Calculated properties

HSE06 hybrid DFT run on YAsSe2Te, 2D sheet finished: calculated band gap Eg = 1.60 eV
PBE+U run on NaFeSn3O8 [Cm] finished: maximum site-projected spin moment = 4.300 μB
DFT-LDA run on GaAl5As6 [Pmm2] finished: hole effective mass (harmonic mean over directions) = 0.199 m₀
rev-vdW-DF2 run on WAg [Pm-3m], at p = 4 GPa finished: mean density of states in a window of roughly ±0.2 eV centred on EF = 1.233 states/eV per atom, mean magnitude of the group velocity on the Fermi surface = 3.879 10⁵ m/s
DFT (PBE) run on InGa3P4 [R3m] finished: calculated smallest valence-to-conduction band gap at the same k-point = 0.872 eV
SevenNet-0 (machine-learned potential) run on Fe4Co3Ni [Cmmm], uniaxial strain ∥ [010]: +1.5%, transverse dimensions constant (remark: doubtful: it relaxed to a cell whose proportions differ from the given one's by over 8%) finished: uniaxial stress (tension positive) = 1.859 GPa
DFT (PBE) run on Pb2STe [Pmm2] finished: me* = 0.21 m₀
DFT (PBEsol) run on KNa3Ga6 [I4mm], +3% biaxial strain in the (001) plane, other dimensions held (remark: doubtful: the k-mesh, or the interpolation on it, may be too coarse) finished: mean density of states in a window of roughly ±0.2 eV centred on EF = 0.067 states/eV per atom
optB88-vdW run on RuMoP [P-62m], lattice parameters set to ZrMoP values finished: calculated band gap Eg = 0.00 eV [observed: unstrained RuMoP (Co2P type, Pnma): band gap = 0 eV (a metal, no gap)]
PBE+U run on BaMnOF4 [Fdd2] finished: volume = 14.7 Å³/atom
RPBE run on CuGaW2O8 [P2], +1.5% shear strain between [001] and [010] finished: calculated smallest valence-to-conduction band gap at the same k-point = 0.526 eV
DFT-LDA run on BiI3-type vanadium tribromide finished: maximum site-projected spin moment = 2.164 μB
GFN1-xTB (tight binding) run on SnSi11 [Cm] finished: lowest optical phonon frequency at Γ (imaginary shown as negative) = 56.07 cm⁻¹
DFT-LDA run on ordered Sc0.8In0.2N [C2/m] finished: volume = 11.2 Å³/atom
DFT (PBE) run on Sr6SiGeO2 [Imm2] finished: a-axis length = 7.160 Å, cell length b = 10.17 Å, cell parameter along the c axis = 7.200 Å, density ρ = 4.170 g cm⁻³, average nearest-neighbor distance = 2.687 Å
DFT (PBE) run on YAl2GaN4 [Cmmm], (010) in-plane biaxial strain of +4.5%, no out-of-plane cell relaxation finished: average nearest-neighbor distance = 2.133 Å, shortest N–neighbor distance in the first coordination shell = 2.035 Å, maximum first-shell bond length around nitrogen = 2.357 Å
WC run on Ga3As2Sb [P3m1] finished: heat of formation = -0.22 eV per atom
HSE06 hybrid DFT run on HfNbVMoO8 [Pmmm] finished: maximum site-projected spin moment = 1.485 μB
PET-OMat-S (machine-learned potential) run on FeCoPd2 [F-43m] finished: lowest optical phonon frequency at Γ (imaginary shown as negative) = 136.8 cm⁻¹
PBE+D3(BJ) run on GeSi4C4Sn [Imm2] (remark: doubtful: it includes the strain energy of another functional's geometry) finished: heat of formation = 0.05 eV per atom
TPSS run on Si2P2O [Cmc21], +2% biaxial strain in the (001) plane finished: hole effective mass (harmonic mean over directions) = 1.001 m₀
DFT (PBE) run on CaMgPt6O8 [Pm-3], (110) in-plane biaxial strain of +3%, no out-of-plane cell relaxation finished: E_strain = 24.44 meV/atom, average in-plane stress (tensile positive) = 10.19 GPa
DFT (PBE) run on BaPbSn2O6 [Amm2], +1.6% biaxial strain in the (001) plane, other dimensions held finished: calculated smallest valence-to-conduction band gap at the same k-point = 1.041 eV
DFT (PBEsol) run on AlMoCo4 [F-43m] finished: volume = 11.4 Å³/atom
PET-MAD-S 1.6 (machine-learned potential) run on TiNbCuAl5 [P4/mmm], +1% biaxial strain in the (001) plane finished: volume = 15.6 Å³/atom
DFT (PBEsol) run on perovskite europium(II) titanate [Pm-3m], -2.4% (110) biaxial strain finished: volume = 11.3 Å³/atom [observed: unstrained EuTiO3 (Pm-3m): volume = 11.91 Å³/atom (diffraction)]
DFT (PBE) run on Ti2HfCN2 [Imm2] finished: volume = 10.7 Å³/atom
DFT (PBE) run on CaMnSi [P4/nmm], +0.75% [001] uniaxial strain finished: net magnetic moment μ = 0.66 Bohr magnetons per atom
DFT (PBEsol) run on Ti2CrN3 [C2/m], +3% [010]/[001] shear strain finished: mean density of states in a window of roughly ±0.4 eV centred on EF = 0.461 states/eV per atom, spin polarisation in the vicinity of the Fermi level = -7.43 %, maximum site-projected spin moment = 1.495 μB, E_strain = 4.637 meV/atom, shear stress = 5.469 GPa
DFT (PBE) run on zinc germanium dinitride (ZnGeN2) [P3m1] finished: energy relative to the R3m phase = 11.75 meV/atom
PBE+U run on Eu2Pd5Ge4 [Cmce] finished: a-axis length = 10.43 Å, cell length b = 14.47 Å, cell parameter along the c axis = 5.914 Å
DFT (PBE) run on CoCr2O4 [F-43m] finished: maximum site-projected spin moment = 2.816 μB